Crystal  Symmetry  Case  lab value  Functional  Remark  Highest zone-center phonon [cm⁻¹]
monoclinic W2ZrS5Se  Cm  biaxially strained by +2.25% in the (001) plane  -  optPBE-vdW  without LO-TO splitting  402
Cd6ZnS7  R3m  -  -  HSE06  without LO-TO splitting  325
AlAs  -  -  highest zone-centre phonon = 363 cm⁻¹ (zinc blende, Raman)  r2SCAN  without LO-TO splitting  358
rhombohedral Bi2CdK4  R-3m  -  -  r2SCAN  without LO-TO splitting  194
trigonal ordered Hf0.75Zr0.25S2  P-3m1  -  -  BEEF-vdW  without LO-TO splitting  326
Zr2Co3Al  R-3m  -  -  r2SCAN  without LO-TO splitting  429
tetragonal Co2IrNb  P4/mmm  biaxially strained by -0.8% in the (110) plane  -  HSEsol  without LO-TO splitting  277
monoclinic RuO4  C2/c  external pressure of 6 GPa  -  r2SCAN+D3(BJ)  without LO-TO splitting  1002
trigonal InAl5P3Bi3  P3m1  -  -  r2SCAN  without LO-TO splitting  427
BaPdGeSi2  I4mm  -  -  SevenNet-l3i5 (machine-learned potential)  without LO-TO splitting  277
tetragonal AlKSe2  I4/mcm  -  -  r2SCAN  without LO-TO splitting  410
CuC2N3  Cmcm  -  highest zone-centre phonon = 2294 cm⁻¹ (powder, Raman and infrared spectroscopy)  vdW-DF3-opt1  doubtful: it relaxed to a cell whose proportions differ from the given one's by over 8%; without LO-TO splitting  2384